First-principles data

NiAg5In4 (C2/m, monoclinic), biaxial ε∥ = +2.4%, (001) plane; HSE06; theoretical band gap 0.00 eV
Zr2VS4Se2 (P3m1, trigonal), 4 GPa; rev-vdW-DF2; volume 20.1 Å³ per atom
Fe4Co6NiPd5 (P-1, triclinic); BEEF-vdW; net magnetic moment 1.45 μB per atom
Ga2SeTe2 (Imm2, orthorhombic), uniaxial strain ∥ [100]: +2.25%; HSE06; theoretical band gap 1.90 eV [experiment: unstrained Ga2SeTe2 (defect zincblende with ordered vacancy planes, F-43m): band gap = 1.22 eV (optical transmission and reflectance)]